DFT results

Task: estimate the DFT (r2SCAN) result for hexagonal Mg₄Nb₂S₉ [P6₃/m, hexagonal].
Answer: volume 20.6 Å³ per atom

Q: What does EAM (force field) give for tetragonal TiAu₄ [I4/m, tetragonal] (under uniaxial strain of -1.5% in the [110] direction)?
A: The volume is 17.4 Å³ per atom.

Q: What does DFT (PBEsol) give for monoclinic Sn₂SSeTe₂ [P2, monoclinic]?
A: The volume is 30.4 Å³ per atom.

Q: What does PET-OMAD-S (machine-learned potential) give for rhombohedral SrY₄Se₅ [R3̄m, rhombohedral]?
A: The volume is 24.1 Å³ per atom.

Task: estimate the AM05 result for AlB2-type yttrium diboride.
Answer: volume 11.8 Å³ per atom
Measurements on YB2 (P6/mmm) find a volume of 11.98 Å³/atom (diffraction).

Q: What does PET-MAD-S 1.6 (machine-learned potential) give for tetragonal Rb₂TeAt₆ [I4/m, tetragonal]?
A: The volume is 49.6 Å³ per atom.

Q: What does DFT (r2SCAN) give for cubic CdSb₂ [Pa3̄, cubic]?
A: The volume is 29.3 Å³ per atom.

Q: What does PET-MAD-S 1.6 (machine-learned potential) give for trigonal Cu₂Au₂Sn [P3m1, trigonal]?
A: The volume is 17.4 Å³ per atom.